First-principles data

We ran DFT-r2SCAN on the (111) surface of Pd2Se (space group Pnma) and found that its specific surface energy is 0.51 J m-2. We ran DFT-r2SCAN on a (112) slab of TaNb2B4 (space group #71) and found that its H2O adsorption energy ΔE_ads in the molecular state from r2SCAN is -0.95 eV. When TaPt12Sn3 (space group #123) is calculated with DFT-r2SCAN, the ΔEf is -0.48 eV/atom. We ran DFT-r2SCAN on CuSbTe (space group #62) and found that its average volume per atom is 28.4 A^3/atom. We ran DFT-r2SCAN on LaCu3 (space group #63) and found that its magnetization M is 0.00 Bohr magnetons per atom. We ran DFT-r2SCAN on orthorhombic GdNiO3 and found that its calculated direct band gap is 0.41 eV and its calculated energy gap including spin-orbit interaction is 0.18 eV. We ran r²SCAN+U+rVV10 on a (0001) slab of ZnMn3O7·3H2O (space group #148) and found that its semilocal EA is 3.74 eV and its ionisation energy I at the semilocal level is 6.05 eV. When AgCuGa2Te2Se2 (space group #5) is calculated with HSE06 with spin-orbit coupling where it matters, at 300 K, the HSE06 hole DOS mass is 0.42 m_0. When Zn2SnO4 (space group #91) is calculated with DFT-r2SCAN, the area-averaged γ of the equilibrium crystal shape (ECS) is 1.27 J m-2, the surface area fraction of the dominant form on the equilibrium crystal shape is 31 %, the flatness of the equilibrium crystal shape is 1, the elongation of the Wulff shape is 1.09, the ECS sphericity is 0.933 and the 5 nm particle formation energy is -1.611 eV/atom. When Rb2CaH4 (space group #139) is calculated with an optimally tuned hybrid (PBE-based, with a spin-orbit correction), the calculated lowest direct band gap minus fundamental band gap from the optimally tuned hybrid is 0.00 eV. When a (11-23) slab of Ti2Mn3Si (space group #194) is calculated with DFT-r2SCAN, the specific surface energy is 2.30 J m-2. When Zn3BeSe4 (space group #215) is calculated with DFT-HSE06, the ΔEf is -0.87 eV/atom. When ordered Sr0.8Ca0.2O (space group #166) is calculated with DFT-r2SCAN, the average volume per atom is 16.5 A^3/atom. We ran DFT-HSE06 on MgMoN2 (space group P63/mmc) and found that its ΔEf is -0.94 eV/atom. When La3Ga5HfO14 (space group P321) is calculated with DFT-r2SCAN, the magnetization M is 0.00 Bohr magnetons per atom. We ran r²SCAN+rVV10 on Pd5Se8 (space group F-43m) and found that its ΔEf is -0.29 eV/atom. When a (100) slab of Cs2TiO(P2O7) (space group #62) is calculated with the study of adsorption in HSE06 (starting from r²SCAN's structures), the E_ads(H) from HSE06 is 0.30 eV. When KMo3Se3 (space group #176) is calculated with DFT-r2SCAN, the density is 5.71 g/cc, the decomposition energy (negative if stable) is -113 meV per atom and the atomisation energy per atom is 4.46 eV/atom. Experiment gives YS (Fm-3m) a density of 4.92 g/cm³ (cubic). When rock-salt YS (space group #225) is calculated with DFT-r2SCAN, the density is 4.76 g/cc, the decomposition energy (negative if stable) is -28 meV per atom, the atomisation energy per atom is 5.80 eV/atom and the N(EF) is 0.45 per eV per atom. When beta-Mg2P2O7 is calculated with r²SCAN+U, scaled to measurement, the Mn²⁺ emission energy (r2SCAN+U) is 1.91 eV. When BaMg2O3 (space group #71) is calculated with DFT-r2SCAN, the shear modulus is 68 GPa and the tensile modulus is 171 GPa. When a neutral magnesium monovacancy (VMg) in MgAuZn2 (space group #139) (magnesium chemical potential at its upper limit) is calculated with DFT-r2SCAN, the ΔEf is 0.21 eV. When half-Heusler ZrIrAs (space group F-43m) is calculated with r²SCANh, the magnetization M is 0.00 Bohr magnetons per atom. When BaCu2O2 (space group #141) is calculated with DFT-PBEsol, the shear modulus is 22 GPa and the tensile modulus is 61 GPa. We ran r²SCANh on Ca8Mn15CoSb16 (space group #8) and found that its ΔEf is -0.71 eV/atom. When Sr5Ru19P12 (space group #189) is calculated with DFT-r2SCAN, the average volume per atom is 15.4 A^3/atom. We ran DFT-r2SCAN on a neutral silver monovacancy (VAg) in K2Ag2GeSe4 (space group #70) (silver chemical potential at its upper limit) and found that its ΔEf is 1.02 eV. Measurements on FeWO4 (P2/c) find a volume of 11.31 Å³/atom (diffraction). When ferberite (FeWO4) (space group P2/c) is calculated with r²SCAN+rVV10, the average volume per atom is 10.9 A^3/atom. We ran r²SCAN+U on NiSO4 (space group #63) and found that its calculated direct band gap is 3.95 eV. We ran DFT-HSE06 on Mg3NF3 (space group #221) and found that its magnetization M is 0.00 Bohr magnetons per atom. We ran DD-r²SCANH with spin-orbit coupling on BeGeAs2 (space group #122) and found that its calculated electronic band gap is 1.21 eV. When the hydrogen interstitial (H(i)) in Zr4SiTe2 (space group #140) is calculated with DFT-r2SCAN, the H-induced change in net cell magnetic moment (one atom added) is 0.00 μ_B.